First-principles data

Crystal; Symmetry; System; measured; Method; Remark; Result
Bi2Sb4O8Te; P-1; -; -; hybrid DFT (HSE06); -; ΔEf -1.06 eV atom⁻¹
MoTe2; P-6m2; (0001) biaxial strain, ε = +2%; unstrained MoTe2 (P63/mmc): volume 24.96 Å³/atom (diffraction); DFT (LDA); -; volume per atom 27.6 Å³/atom
rock-salt TiC; Fm-3m; -1% uniaxial strain along [111]; "unstrained TiC (NaCl type, Fm-3m): a = 4.327 Å (298 K); unstrained TiC (cubic, Fm-3m): density 4.92 g/cm³ (theoretical)"; DFT (r2SCAN); -; "lattice parameter a 4.320 Å; mass per unit volume 4.933 g/cc; average nearest-neighbor distance ⟨dNN⟩ 2.160 Å; shortest C nearest-neighbour distance 2.160 Å; longest C bond length in the first coordination shell 2.160 Å; mean transverse normal strain 0.231 %"
D03 Mn3Si; -; uniaxial strain ∥ [001]: -1.2%; -; PET-OMat-S (machine-learned potential); without LO-TO splitting; highest phonon wavenumber at q = 0 (without LO–TO splitting) 358 cm-1
Ta2GaGe; R3m; -; -; DFT (r2SCAN); -; calculated energy band gap 0.00 eV
Mn2Cd2SSe3; R3m; -; -; DFT (r2SCAN); not the ground state; volume per atom 21.0 Å³/atom
Rh2CuSi2; P4/mbm; -; -; DFT-PBEsol; -; "minimum optical phonon frequency ω_min at the Γ point (imaginary modes negative) 38.91 cm-1; electronic mean free path at T = 300 K 8.840 nm"
CaHfSb; P4/nmm; -; -; DFT (r2SCAN); -; volume per atom 26.2 Å³/atom
SrGa4O7; C2/c; uniaxial strain ∥ [010]: -0.75%; -; DFT-PBEsol; -; "total energy per atom referenced to zero strain 0.289 meV per atom; σ_uniaxial (tensile > 0) -0.861 GPa"
Mg4Ag3PtSb4; P-43m; -; -; LAK; -; volume per atom 23.5 Å³/atom
MgGeN2; R3m; -; -; RPA@r2SCAN; -; ΔEf -0.48 eV atom⁻¹
SnSi2Ge3; P3m1; -; -; DFT (LDA); -; minimum optical phonon frequency ω_min at the Γ point (imaginary modes negative) 36.82 cm-1
Na2CuGaF6; C2/m; -; -; DFT-PBEsol; -; ΔEf -2.34 eV atom⁻¹
LuScTe2BrCl; Pmm2; +3% biaxial strain in the (001) plane, other dimensions held; -; HSE06+D3; -; calculated energy band gap 1.62 eV
ordered AlAs0.5Sb0.5; P3m1; (0001) biaxial strain, ε = +1%; -; hybrid DFT (HSE06); -; calculated lowest direct bandgap 0.886 eV
AgZnVS2O2; C2; -; -; DFT (r2SCAN); -; bulk modulus 29 GPa
CsScMnCl6; P312; -; -; DFT-PBEsol; -; "G_Hill 6.86 GPa; Young's modulus (Voigt–Reuss–Hill average) 18.21 GPa; elastic modulus C11 32.94 GPa; elastic modulus C12 14.64 GPa; elastic modulus C13 12.04 GPa; elastic modulus C33 20.00 GPa"
PdZr2; I4/mcm; -; -; r2SCAN+SOC; -; electronic density of states near the Fermi level (within about 0.2 eV) 1.073 states/eV per atom
AlBNP; P3m1; P = 20 GPa; -; r2SCAN-L; -; volume per atom 10.4 Å³/atom
Ga2Al3P4As; Imm2; P = 2 GPa; -; RS-DDH; -; calculated lowest direct bandgap 2.235 eV
Pt8NiPd; P4/m; +1.6% equibiaxial strain in (001), other strain components zero; -; PBEsol+DMFT; -; "max. long-lived d moment (PM state) 0.571 Bohr magnetons; largest unscreened (instantaneous) d-shell local moment 1.058 Bohr magnetons; quasiparticle mass renormalization 1.214"
InAl4PSb4; I-4; -; -; DFT-PBEsol; -; bulk modulus 57 GPa
KGaSiS4; I-4; -; -; DFT-PBEsol; doubtful; conduction-band effective mass 1.36 mₑ
BaCu2Sn; R-3m; -; -; SevenNet-0 (machine-learned potential); -; "elastic modulus C44 13.80 GPa; Poisson's ratio (Hill) 0.337; polycrystalline longitudinal sound velocity 3.333 km/s; transverse wave speed cT in a polycrystalline solid 1.653 km/s; Debye temperature (elastic) 188.4 K"
Ba2Zn2GeSn; P-6m2; -; -; v2-sregTM; -; calculated energy band gap 0.00 eV
ZnGeN2; R-3m; (10-10) biaxial strain, ε = +1%; unstrained ZnGeN2 (Pna21): band gap 3.2 eV (powder, diffuse reflectance at room temperature); BLYP; -; calculated lowest direct bandgap 0.914 eV
Hf2ZrTiO8; Imm2; -; -; DFT-PBEsol; -; volume per atom 12.0 Å³/atom
YScAlN3; P3m1; +2.4% uniaxial strain along [1-100]; -; rev-vdW-DF2; -; volume per atom 11.5 Å³/atom
β-Ga2Se3; Cc; +1.5% biaxial strain in the (010) plane; "unstrained Ga2Se3 (F-43m): refractive index 2.7 (Wemple-DiDomenico fit to the index from reflectance below the gap); unstrained Ga2Se3 (phase not stated): electronic permittivity 8.9"; DFT-PBEsol; doubtful; "one-third of the trace of the high-frequency dielectric tensor 8.417; directionally averaged long-wavelength refractive index 2.901"
AlYSn2; I4/mmm; -; -; r2SCAN+D3(BJ)+SOC; -; "electronic density of states near the Fermi level (within about 0.2 eV) 0.346 states/eV per atom; average vF 8.379 10⁵ m/s"
La6Al3Zn2Cd; Cmmm; -; -; PET-MAD-S 1.6 (machine-learned potential); -; bulk modulus 46 GPa
chalcopyrite MgSiN2; I-42d; (001) biaxial strain, ε = +1%; MgSiN2 (Pna21): smallest direct gap 6.35 eV (film, optical transmittance); DD-RSH-CAM; -; calculated lowest direct bandgap 5.894 eV